Simulation summary

Compound; Symmetry; System; Theory; Formation energy [eV per atom]; measured
BiK; #74; -; vdW-DF-cx; -0.4; -
PdInO2; R-3m; -; r2SCAN meta-GGA; -1.2; -
TeI2Br; #113; -; r2SCAN+D4; -0.2; -
K2AuAs; Cmcm; -; r2SCAN+rVV10; -0.6; -
La4Sb3; I-43d; -; DFT (PBEsol); -1.1; formation enthalpy = -832.1 kJ/mol (300 K, direct-reaction isoperibol calorimetry)
NaAuTe2; Cmcm; -; r2SCAN+rVV10; -0.4; -
Rb2GeBr6; #225; -; r2SCAN meta-GGA; -1.3; -
Cs3Sb2I7Br2; #5; -; r2SCAN meta-GGA; -1.1; -
TiHfCCl2; #11; -; DFT (PBEsol); -1.5; -
Au2Se; #166; -; r2SCAN+rVV10; 0.1; -
tetragonal BiOI; #129; -; r2SCAN meta-GGA; -1.0; -
InBaLiAs2; #66; -; HSE06 hybrid DFT; -0.9; -
CoRbCs2Cl6; #225; -; r2SCAN+rVV10; -1.8; -
MgPdBe4; F-43m; -; r2SCAN+rVV10; -0.3; -
TiHfO4; #13; -; r2SCAN meta-GGA; -3.5; TiHfO4 (orthorhombic alpha-PbO2 type, disordered, Pbcn): formation enthalpy = -2034 kJ/mol (powder, 298 K, oxide-melt solution calorimetry with tabulated oxide enthalpies)
Li3MgPd2Si2; R3m; -; DFT (PBEsol); -0.6; -
FeRbSe2; #15; -; r2SCAN+rVV10; -0.9; -
CsCl-type PdZr; -; -; DFT (PBE); -0.6; PdZr (Cm): formation enthalpy = -122.6 kJ/mol (high-temperature mixing calorimetry at 1400 K)
Y3CaTe4; #221; -; r2SCAN meta-GGA; -1.6; -
LiNa2SbSe3; #198; -; r2SCAN+rVV10; -1.0; -
KBiTi2O6; Pmc21; -; DFT (PBEsol); -2.5; -
Cu2SrO2; #69; -; r2SCAN meta-GGA; -1.4; -
Rh2CaAs2; #139; -; DFT (PBEsol); -0.8; -
ScCuS2; #62; -; r2SCAN+rVV10; -1.5; -
InMo2TaTi4; #123; non-spin-polarized; r2SCAN meta-GGA; -0.1; -
BaSi2B2O8; P-3c1; -; DFT (PBEsol); -2.8; -
SrZn4O5; Amm2; -; HSE06 hybrid DFT; -1.8; -
BeLi2F4; #121; -; r2SCAN+rVV10; -3.3; BeLi2F4 (R-3): formation enthalpy = -543.4 kcal/mol, or -3.366 eV/atom (298 K)
TlCsSO4; #164; -; r2SCAN+rVV10; -1.7; -
PdCa3; #63; -; DFT (PBEsol); -0.4; -
AlPO4; I-43d; -; r2SCAN+rVV10; -2.9; AlPO4 (phase not stated): formation enthalpy = -1733.8 kJ/mol (single crystal, 298 K)
ZrGeSi; #63; -; r2SCAN meta-GGA; -0.6; -